Computed values

| crystal | space group | system | method | remark | result | lab value |
|---|---|---|---|---|---|---|
| orthorhombic Fe-Pd-Pt compound FePd2Pt | #69 | NSP calculation | LDA | - | density of states within about 0.4 eV of the Fermi energy 1.961 states/eV per atom | - |
| cubic BaTiO3 | - | - | optB88-vdW | - | cell volume per atom 12.9 Å³/atom | volume 12.89 Å³/atom (diffraction) |
| delafossite ScCuO2 | R-3m | +2.4% uniaxial strain along [0001] | PBEsol | - | lowest zone-centre optic mode frequency (negative when imaginary) 136.5 cm^-1; mean electronic dielectric constant ε_∞ 6.093; direction-averaged n(0) 2.468; signed birefringence (n_ε − n_ω) -0.147 | - |
| orthorhombic Nb-Pt-Ni compound NbPtNi | #44 | - | MACE-MPA-0 (machine-learned potential) | - | E_f -0.51 eV/atom | - |
| orthorhombic Li2Ni2SbO6 | #20 | - | PBE+U | - | net magnetization 0.27 μ_B/atom | - |
| tetragonal Fe-Co-Pt-Ni compound Fe5Co4Pt2Ni3 | #99 | +3% [001] uniaxial strain | EAM (force field) | - | E_strained − E_unstrained 2.470 meV atom⁻¹; stress along the uniaxial loading direction (positive for tension) 2.284 GPa | - |
| ZrTaC2 | R-3m | - | PBE | - | density of states within about 0.2 eV of the Fermi energy 0.245 states/eV per atom | - |
| trigonal TiSiC2 | #156 | - | HSEsol | - | computed direct band gap 2.190 eV | - |
| Fe2PtPdNi4 | Amm2 | - | EAM (force field) | without LO-TO splitting | highest phonon wavenumber at q = 0 (without LO–TO splitting) 281 cm^-1 | - |
| rhombohedral barium aluminum zirconium oxide BaAl2ZrO6 | #155 | - | PBEsol | - | E_f -3.03 eV/atom | - |
| cubic niobium carbide NbC | #216 | +0.75% [111] uniaxial strain | r2SCAN | - | density of states within about 0.2 eV of the Fermi energy 0.446 states/eV per atom; ⟨v_F⟩ 5.806 10⁵ m/s; E_strained − E_unstrained 0.521 meV atom⁻¹; stress along the uniaxial loading direction (positive for tension) 1.635 GPa | - |
| cubic cadmium tin telluride Cd3SnTe4 | #221 | - | LDA | doubtful: it includes the strain energy of another functional's geometry | E_f -0.26 eV/atom | - |
| dhcp Pd | - | (0001) in-plane biaxial strain of +2% | MEAM (force field) | without LO-TO splitting | highest phonon wavenumber at q = 0 (without LO–TO splitting) 199 cm^-1 | - |
| quartz (SiO2) | #154 | -1.2% [0001] uniaxial strain | SevenNet-0+D3(BJ) (machine-learned potential) | - | cell volume per atom 12.5 Å³/atom | unstrained SiO2 (P3221): volume 12.56 Å³/atom (diffraction) |
| orthorhombic sodium zinc oxide Na2ZnO2 | #72 | - | HSE06@PBE | - | computed direct band gap 3.021 eV | - |
| rhombohedral manganese cobalt mercury oxide Mn6CoHgO12 | #148 | - | PBE+U | - | E_f -1.71 eV/atom | - |
| tetragonal strontium vanadium nitride SrVN2 | #129 | under 20 GPa | PBEsol | - | density of states within about 0.2 eV of the Fermi energy 0.622 states/eV per atom | - |
| orthorhombic manganese tin oxide MnSnO4 | #65 | - | PBE | - | cell volume per atom 11.1 Å³/atom | - |
| monoclinic scandium niobium oxide ScNbO4 | #4 | - | PBEsol | - | cell volume per atom 10.8 Å³/atom | - |
| trigonal ruthenium niobium nitride RuNbN2 | #156 | under 6 GPa | PBE | - | relative volume variation -2.555 % | - |
| cubic hafnium vanadium carbide Hf3VC4 | #221 | - | WC | - | density of states within about 0.2 eV of the Fermi energy 0.330 states/eV per atom | - |
| ZnAl2O4 spinel | - | - | TASK | - | computed band-gap energy 5.68 eV | - |
| monoclinic Ge3Si3N8 | #6 | (001) in-plane biaxial strain of +0.75% | SCAN | - | electron effective mass m* 0.35 m_e | - |
| Cu | Im-3m | - | MACE-MPA-0 (machine-learned potential) | - | ΔE vs. FCC 35.49 meV atom⁻¹ | - |
| cubic Sc3BSn | #221 | using the Sc3BPb cell parameters | LDA | - | longitudinal wave velocity of the polycrystalline aggregate 6.396 km s⁻¹; shear sound speed (polycrystalline) 4.024 km s⁻¹; Debye characteristic temperature from elastic data 493.5 K | - |
| rhombohedral Na5Cl4Br | #166 | (0001) in-plane biaxial strain of -1.5% | PBEsol | - | ε_⊥ (normal to the (0001) plane) 1.335 % | - |
| orthorhombic gallium aluminum arsenide Ga2AlAs3 | #44 | - | GW (G₀W₀@PBEsol) | - | computed band-gap energy 1.41 eV | - |
| hexagonal Hf-Ga compound HfGa | #187 | - | PBE | - | cell volume per atom 19.6 Å³/atom | HfGa (Pbcm): volume 18.35 Å³/atom (diffraction) |
| hexagonal vanadium molybdenum telluride VMoTe4 | #187 | - | PBE | doubtful: it includes the strain energy of another functional's geometry | E_f -0.27 eV/atom | - |
| trigonal Nb-Co-Cu-Sn compound Nb2CoCuSn2 | #156 | - | PET-OMat-S (machine-learned potential) | - | G_VRH 53.67 GPa; E_Hill 141.2 GPa; C11 219.3 GPa; C12 119.4 GPa; C13 94.04 GPa; C33 139.1 GPa | - |
| triclinic cadmium mercury selenide CdHg5Se6 | #1 | - | r2SCAN | - | mass per unit volume 8.060 g/cm3; average nearest-neighbor distance 2.527 angstrom; lattice parameter a 4.314 angstrom; b-axis length 7.664 angstrom; c-axis lattice parameter 10.62 angstrom; ⟨d_NN⟩ (Se site, 4-fold coordination) 2.854 angstrom | - |
| rhombohedral InBPAs | #160 | - | PBEsol | without LO-TO splitting | highest phonon wavenumber at q = 0 (without LO–TO splitting) 712 cm^-1 | - |